* CuAuZnGeSe4 (I-4, No. 82), constrained to the CuAuZnGeS4 lattice: DFT-PBEsol lowest optical phonon frequency at Γ (imaginary shown as negative) -42.09 cm-1
* Ba2MgCu (R3m, No. 160): SG4 volume per atom 39.7 Å3/atom
* SrZrSi2O7 (C2, No. 5): r²SCAN+D3(BJ) lowest optical phonon frequency at Γ (imaginary shown as negative) 57.54 cm-1, ⟨ε_∞⟩ 3.192, polarization-averaged long-wavelength refractive index 1.786
* Sr2RuAlO6 (Fm-3m, No. 225), (001) in-plane biaxial strain of +1.5%, no out-of-plane cell relaxation: MACE-MPA-0 (machine-learned potential) (remark: not the ground state; without LO-TO splitting) highest optical phonon frequency at Γ 702 cm-1
* gallium monosulfide (R-3m, No. 166): r²SCAN+D3(BJ) volume per atom 21.5 Å3/atom [lab value: GaS (P63/mmc): volume 21.57 Å³/atom (diffraction)]
* Zn4SSeTe2 (Amm2, No. 38): OFR2 volume per atom 24.2 Å3/atom
* NaCd2AlS4 (I-42m): vdW-DF3-opt2 electron band mass 0.20 mₑ
* MgNiP (P4/nmm, No. 129): DFT (LDA) volume per atom 13.7 Å3/atom